{"formula": "zinc-blende boron monophosphide", "observed": "bulk modulus = 174 GPa (zinc blende, powder, 300 K, XRD in diamond anvil cell)", "xc": "PBE+D3(BJ)", "bulk modulus [GPa]": 170}
{"formula": "CaCd5O6", "sg": "P-62m, hexagonal", "xc": "MACE-MPA-0 (machine-learned potential)", "bulk modulus [GPa]": 97}
{"formula": "ordered NiGe0.5Si0.5", "sg": "P21/m, monoclinic", "xc": "SevenNet-0 (machine-learned potential)", "bulk modulus [GPa]": 148}
{"formula": "Sc2LuAlO6", "sg": "P-6m2", "xc": "MACE-MPA-0+D3(BJ) (machine-learned potential)", "bulk modulus [GPa]": 168}